Calculated properties

We ran OFR2 on PtFe3N (space group #221) and found that its density of states within about 0.2 eV of the Fermi level is 0.741 states/eV per atom, its spin polarisation near the Fermi level is -69.31 % and its largest spin moment on one atom is 2.603 μB.

When Sn2NiAuPd (space group #156) (+1% (10-10) biaxial strain, out-of-plane dimension fixed) is calculated with SCAN, the density of states within about 0.2 eV of the Fermi level is 0.387 states/eV per atom.

We ran DFT (r2SCAN) on Pd2V (space group #63) and found that its density of states within about 0.2 eV of the Fermi level is 0.710 states/eV per atom, its spin polarisation near the Fermi level is -6.66 % and its largest spin moment on one atom is 0.872 μB.

When MoNbTa (space group #74) (lattice fixed to that of ZrNbMo) is calculated with hybrid DFT (HSE06), the density of states within about 0.2 eV of the Fermi level is 0.365 states/eV per atom.

We ran DFT (PBEsol) on GaIr2Sc (space group #225) and found that its density of states within about 0.2 eV of the Fermi level is 0.100 states/eV per atom.

When cubic LaH2 (+3% (110) biaxial strain, out-of-plane dimension fixed) is calculated with hybrid DFT (HSE06), the density of states within about 0.2 eV of the Fermi level is 0.257 states/eV per atom, the mean Fermi velocity is 6.360 10⁵ m/s, the energy relative to the unstrained cell is 12.93 meV/atom and the mean in-plane stress, positive in tension is 4.333 GPa.

When Mg2La2Sb2N (space group I4/mmm) is calculated with DFT (LDA), the density of states within about 0.2 eV of the Fermi level is 0.345 states/eV per atom.

We ran DFT (PBEsol) on Ti3Zn2Al (space group Cmmm) and found that its density of states within about 0.2 eV of the Fermi level is 0.976 states/eV per atom, its shear modulus (Hill average) is 50.75 GPa, its Young's modulus (Hill average) is 133.6 GPa, its Poisson's ratio (Hill average) is 0.316, its longitudinal speed of sound in a polycrystal is 5.848 km/s and its transverse speed of sound in a polycrystal is 3.033 km/s.

When Co2CdGe2 (space group P-3m1) is calculated with DFT (r2SCAN), the density of states within about 0.2 eV of the Fermi level is 0.805 states/eV per atom.

When ZnAsTe (space group #31) (lattice fixed to that of CoAsTe) is calculated with DFT (LDA), the density of states within about 0.2 eV of the Fermi level is 0.383 states/eV per atom.

We ran DFT (PBEsol) on Nb2CSb (space group P63/mmc) (on the lattice of Hf2CSb) and found that its density of states within about 0.2 eV of the Fermi level is 0.707 states/eV per atom.

We ran DFT (LDA) on Cu3CaSi (space group #107) and found that its density of states within about 0.2 eV of the Fermi level is 0.425 states/eV per atom.

When MoSnS4 (space group #38) is calculated with r²SCAN+rVV10, the density of states within about 0.2 eV of the Fermi level is 0.314 states/eV per atom.

When Co2RuScC (space group #123) (+1% (001) biaxial strain) is calculated with optB88-vdW, the density of states within about 0.2 eV of the Fermi level is 0.435 states/eV per atom, the spin polarisation near the Fermi level is -49.49 %, the largest spin moment on one atom is 0.546 μB, the energy relative to the unstrained cell is 3.247 meV/atom and the mean in-plane stress, positive in tension is 4.351 GPa.

We ran PBEsol+D3(BJ) on Ga2Ag2STe3 (space group #156) (lattice fixed to that of In2Ga2STe3) and found that its density of states within about 0.2 eV of the Fermi level is 0.751 states/eV per atom.

When L12 Fe3Pt (space group Pm-3m) (+1.5% biaxial strain in the (111) plane) is calculated with SCAN, the density of states within about 0.2 eV of the Fermi level is 0.690 states/eV per atom, the mean Fermi velocity is 3.656 10⁵ m/s, the spin polarisation near the Fermi level is -67.34 % and the largest spin moment on one atom is 3.039 μB. Experiment gives unstrained Fe3Pt (Pm-3m) an ordered moment of 2.7 μB (for Fe).

We ran WC on AuCaSi3 (space group #107) and found that its density of states within about 0.2 eV of the Fermi level is 0.258 states/eV per atom.

When PdPt4MgSb (space group #123) is calculated with DFT (LDA), the density of states within about 0.2 eV of the Fermi level is 0.369 states/eV per atom.

We ran TPSS on PdPtFe2 (space group #123) (+0.8% (001) biaxial strain) and found that its density of states within about 0.2 eV of the Fermi level is 0.698 states/eV per atom, its mean Fermi velocity is 4.283 10⁵ m/s, its spin polarisation near the Fermi level is -54.81 % and its largest spin moment on one atom is 3.007 μB.

When beta-MoGe2 (space group I4/mmm) (-3.6% uniaxial strain along [100]) is calculated with hybrid DFT (HSE06), the density of states within about 0.2 eV of the Fermi level is 0.099 states/eV per atom, the energy relative to the unstrained cell is 20.80 meV/atom and the uniaxial stress, positive in tension is -12.57 GPa.

We ran DFT (PBEsol) on Fe2MnGd2 (space group #71) and found that its density of states within about 0.2 eV of the Fermi level is 1.122 states/eV per atom, its spin polarisation near the Fermi level is 0.91 %, its shear modulus (Hill average) is 33.98 GPa, its Young's modulus (Hill average) is 92.29 GPa, its largest spin moment on one atom is 7.114 μB and its Poisson's ratio (Hill average) is 0.358.

When In3RuFe2 (space group #123) is calculated with DFT (LDA), the density of states within about 0.2 eV of the Fermi level is 1.134 states/eV per atom, the spin polarisation near the Fermi level is -65.36 % and the largest spin moment on one atom is 1.873 μB.

We ran r²SCAN-L on AuNa2F (space group #166) and found that its density of states within about 0.2 eV of the Fermi level is 0.187 states/eV per atom and its mean Fermi velocity is 8.897 10⁵ m/s.

When Y5SbP4 (space group #71) (under +2.25% shear between [010] and [001]) is calculated with DFT (PBEsol), the density of states within about 0.2 eV of the Fermi level is 0.143 states/eV per atom, the energy relative to the unstrained cell is 1.351 meV/atom and the shear stress is 0.826 GPa.

We ran hybrid DFT (HSE06) on RuZrC (space group #189) and found that its density of states within about 0.2 eV of the Fermi level is 0.416 states/eV per atom.

When Zn4LaSi3 (space group #123) is calculated with DFT (PBEsol), the density of states within about 0.2 eV of the Fermi level is 0.237 states/eV per atom, the shear modulus (Hill average) is 51.59 GPa, the Young's modulus (Hill average) is 129.9 GPa, the elastic constant C11 is 136.8 GPa, the elastic constant C12 is 68.50 GPa and the elastic constant C13 is 59.19 GPa.

When Ga5PBi3Sb (space group #160) is calculated with HSE12s, the density of states within about 0.2 eV of the Fermi level is 0.042 states/eV per atom.

We ran rVV10 on Se (space group C2/m) and found that its density of states within about 0.2 eV of the Fermi level is 0.587 states/eV per atom and its mean Fermi velocity is 6.172 10⁵ m/s.

When AgCu4Al3 (space group P3m1) is calculated with OFR2, the density of states within about 0.2 eV of the Fermi level is 0.303 states/eV per atom.

When CuRh5 (space group #123) is calculated with DFT (PBEsol), the density of states within about 0.2 eV of the Fermi level is 1.310 states/eV per atom, the Drude plasma energy (mean over directions) is 6.989 eV, the Drude plasma energy (in the basal plane) is 7.355 eV, the Drude plasma energy (along c) is 6.191 eV, the resistivity times mean free path, ρλ (mean over directions) is 4.741 10⁻¹⁶ Ω m² and the resistivity times mean free path, ρλ (in the basal plane) is 4.296 10⁻¹⁶ Ω m².

When Hf2Se3Te (space group #156) is calculated with HSE06+D3(BJ), the density of states within about 0.2 eV of the Fermi level is 0.108 states/eV per atom, the shear modulus (Hill average) is 30.45 GPa, the Young's modulus (Hill average) is 72.85 GPa, the elastic constant C11 is 115.0 GPa, the elastic constant C12 is 19.72 GPa and the elastic constant C13 is 12.41 GPa.

We ran PBEsol+SOC on CoMn2Ge (space group #216) (-0.75% [001] uniaxial strain) (remark: doubtful) and found that its density of states within about 0.2 eV of the Fermi level is 1.047 states/eV per atom, its largest spin moment on one atom is 3.130 μB and its largest orbital moment on one atom, in size is 0.055 μB.